Y<sub>2</sub>MnFeO<sub>6</sub> [P2<sub>1</sub>/c, no. 14]; r2SCAN; volume 11 Å³/atom
ScO<sub>2</sub>(11-1) [C2/m, no. 12]; band alignment (HSE06, as a correction to r2SCAN+rVV10); limiting barrier from InP by HSE06 1.56 eV
NaNd<sub>4</sub>Se<sub>5</sub> [I4/m, no. 87]; r2SCAN; formation energy -2.1 eV/atom
YThPd2 [Amm2]; r2SCAN; net magnetic moment 0.0 μB/atom
BiScSe [P4/nmm]; HSE06 with spin-orbit coupling; computed band gap 0.0 eV
Mg<sub>7</sub>HgZn<sub>8</sub>Si<sub>16</sub>As<sub>32</sub> [I-4, no. 82], gap: own, wavelength: 589, thickness: 500; r2SCAN with independent particles and r2SCANh's gap, where absorption reaches 1 per μm; photon energy at which absorption reaches 1 per μm 2.17 eV
Ce<sub>2</sub>ZrN<sub>3</sub> [Immm, no. 71]; r2SCAN (remark: 85% if the elements aren't told apart); share of the equilibrium shape on its main form of face 50 %
AuSbTe(100) [C2/m, no. 12]; r2SCAN+rVV10; surface energy 0.3 J/m2
Tl<sub>2</sub>Ba<sub>2</sub>CuO<sub>6</sub> [I4/mmm, no. 139]; r2SCAN; largest atomic moment 0.46 μB; magnetisation 0.00 T; size of the spin polarisation at Fermi level 0.00 %; lead of parallel spins over the best other order -37 meV per magnetic atom
cubic diamond (C), substitutional Cd (CdC); the study of a defect (r2SCAN, against HSE06's band edges); defect's formation energy in mid-gap, under the growth that favours it 16.02 eV
SbSiTe3 [R-3]; G0W0 from r2SCAN; computed band gap by G0W0 0.84 eV; vs experiment: band gap 0.6 eV (powder, optical absorption edge)
CdGa<sub>4</sub>Sb<sub>4</sub>Se [Cm, no. 8]; G0W0 from r2SCAN; computed band gap by G0W0 0.80 eV
LiRhBi<sub>2</sub> [Cmcm, no. 63]; r2SCAN; bulk modulus 48 GPa
SrCd [Pm-3m], (110) surface; r2SCAN (remark: on (110), N next to Sr, H to Cd and Sr); barrier to splitting gaseous NH3 in r2SCAN 0.38 eV; barrier to splitting adsorbed NH3 in r2SCAN 1.07 eV; transition-state energy for splitting NH3 in r2SCAN 0.378 eV; energy of NH3's fragments side by side in r2SCAN -1.05 eV
NaC<sub>6</sub>H<sub>3</sub>O<sub>5</sub>N<sub>2</sub>·H<sub>2</sub>O [C2, no. 5]; r2SCAN+rVV10; volume 10 Å³/atom; vs experiment: volume 10.05 Å³/atom (203 K, diffraction)
TaRu<sub>4</sub>Zn<sub>3</sub> [P4/mmm, no. 123], non-spin-polarized; r2SCAN; density 11.68 g/cm³; cohesive energy 4.84 eV/atom; states at Fermi level 1.013 per eV per atom
Bi<sub>2</sub>FeO<sub>6</sub>(01-11) [P321, no. 150]; r2SCAN; surface energy 0.6 J/m2
TiZn<sub>2</sub>Ge(111) [P4/mmm, no. 123]; r2SCAN; adsorption energy of H by r2SCAN -0.71 eV; adsorption energy of N by r2SCAN -0.98 eV; adsorption energy of H less that of N by r2SCAN 0.263 eV
Ta<sub>2</sub>VC<sub>3</sub> [C2/m, no. 12]; PBEsol; bulk modulus 330 GPa
Sr<sub>2</sub>SiS<sub>4</sub> [P2<sub>1</sub>/m, no. 11]; r2SCAN+rVV10; density 3.26 g/cm³; energy above competing phases -65 meV/atom; cohesive energy 4.84 eV/atom; vs experiment: density 3.18 g/cm³ (monoclinic, direct density measurement)
Er<sub>3</sub>CuSiS<sub>7</sub>(10-10) [P6<sub>3</sub>, no. 173]; HSE06, as a correction to r2SCAN+rVV10 (remark: 4f levels left out); ionisation energy by HSE06 at the most stable face 6.34 eV; electron affinity by HSE06 3.53 eV
TaNbTe4 [P1]; r2SCAN+rVV10; shear modulus 26 GPa; Young's modulus 65 GPa
FeAl [P4/mmm, no. 123]; r2SCAN; density 5.44 g/cm³; energy above competing phases 45 meV/atom; cohesive energy 4.33 eV/atom; states at Fermi level 0.50 per eV per atom; vs experiment: FeAl (Pm-3m): density 5.56 g/cm³
Cs3NaAu3 [C2/m]; r2SCAN; density 6.30 g/cm³; energy above competing phases 12 meV/atom; cohesive energy 2.23 eV/atom; states at Fermi level 0.36 per eV per atom
Ba<sub>2</sub>SiS<sub>4</sub> [Pnma, no. 62]; r2SCAN, averaged at 300 K, over all directions; mean hole mass 1.48 mₑ
Sc<sub>3</sub>SnB [Pm-3m, no. 221]; r2SCAN; volume 20 Å³/atom; vs experiment: volume 19.10 Å³/atom (diffraction)
pyrochlore Y<sub>2</sub>Ge<sub>2</sub>O<sub>7</sub> [Fd-3m, no. 227]; r2SCAN; formation energy -2.9 eV/atom
AlSiTe [R-3m], (0001) surface; the study of adsorption in HSE06 (starting from r2SCAN's structures) (remark: at this coverage); adsorption energy of H by HSE06 1.53 eV
ThCd<sub>3</sub> [P6<sub>3</sub>/mmc, no. 194]; r2SCAN; bulk modulus 73 GPa
SmScSi [I4/mmm, no. 139]; r2SCAN (remark: 4f moments left out); net magnetic moment 0.3 μB/atom
CaNi<sub>2</sub>Al<sub>5</sub> [Immm, no. 71]; r2SCAN; net magnetic moment 0.0 μB/atom
YCrOSe2 [C2/m]; HSE06; computed least direct gap 1.16 eV